Calculated properties

compound	space group	method	remark	result	observed
gamma-Ag2WO4	-	r2SCAN meta-GGA	-	lattice constant a 9.348 Å	a = 9.35 Å (powder)
Tm2CdS4	Fd-3m	vdW-DF2	-	lattice constant a 11.398 Å	a = 11.085 Å (experimental value from ICSD)
Tl2O	R-3m	revPBE	it relaxed far from the starting structure	lattice constant a 3.686 Å; lattice constant c 59.035 Å	a = 3.516, c = 37.67 Å (trigonal)
rock salt EuS	-	r2SCAN meta-GGA	-	lattice constant a 5.861 Å	a = 5.96 Å (NaCl type)
Sr2YbNbO6	P2_1/c	HSE06 hybrid DFT	-	lattice constant a 5.774 Å; lattice constant b 5.833 Å; lattice constant c 10.001 Å; cell angle β 125.06 degrees	a = 5.79, b = 5.817 Å (295 K, neutron powder diffraction, on the paper's own axes)
PtSe2	P-3m1	HSE06 hybrid DFT	it relaxed far from the starting structure	lattice constant a 3.696 Å; lattice constant c 6.577 Å	a = 3.732, c = 5.072 Å (CdI2 type)
B2 IrAl	Pm-3m	revPBE	-	lattice constant a 3.027 Å	a = 2.985 Å (B2)
hexagonal CuSe	-	PBE0	-	lattice constant a 4.019 Å; lattice constant c 17.378 Å	a = 3.938, c = 17.25 Å (diffraction)